Calculations on the (112) surface of In4Sn3O12 (space group P-1) with r2SCAN+rVV10 yield a semilocal electron affinity of 5.62 eV and a semilocal ionisation energy of 7.44 eV.

With r2SCAN+rVV10, we obtain for the (010) surface of K4CdO3 (space group Cc) a semilocal electron affinity of 1.30 eV and a semilocal ionisation energy of 2.84 eV.

With r²SCAN, we obtain for the (010) surface of M-YTaO4 (space group C2/c, no. 15) a semilocal electron affinity of 3.22 eV and a semilocal ionisation energy of 7.85 eV.

Calculations on the (11-20) surface of CdAlSbTe (space group R3m, no. 160) with r2SCAN+rVV10 yield a semilocal electron affinity of 3.72 eV and a semilocal ionisation energy of 5.20 eV.

Calculations on the (10-2) surface of Pr3Re2O9 (space group P-1) with r²SCAN (remark: 4f levels left out) yield a semilocal electron affinity of 4.44 eV and a semilocal ionisation energy of 4.85 eV.

Calculations on the (10-10) surface of Zn2InGaO5 (space group P63/mmc, no. 194) with r2SCAN+rVV10 yield a semilocal electron affinity of 4.62 eV and a semilocal ionisation energy of 6.41 eV.

With r2SCAN+rVV10, we obtain for the (100) surface of MoOF3 (space group Cmcm, no. 63) (remark: the crystal distorts in a learned potential) a semilocal electron affinity of 6.68 eV and a semilocal ionisation energy of 6.86 eV.

Calculations on the (10-1) surface of AlPO4 (space group P21, no. 4) with r2SCAN+rVV10 (remark: about 0.8 eV less on a face of like energy) yield a semilocal electron affinity of 4.06 eV and a semilocal ionisation energy of 10.30 eV.

Calculations on the (001) surface of Zn2GeSiN4 (space group P21, no. 4) with r2SCAN+rVV10 yield a semilocal electron affinity of 3.34 eV and a semilocal ionisation energy of 6.51 eV.

Calculations on the (100) surface of beta-Ga2O3 (space group C2/m, no. 12) with r²SCAN yield a semilocal electron affinity of 4.27 eV and a semilocal ionisation energy of 7.28 eV. Measurements on it find an electron affinity of 4 eV (single crystal, (100) face, photoemission spectroscopy).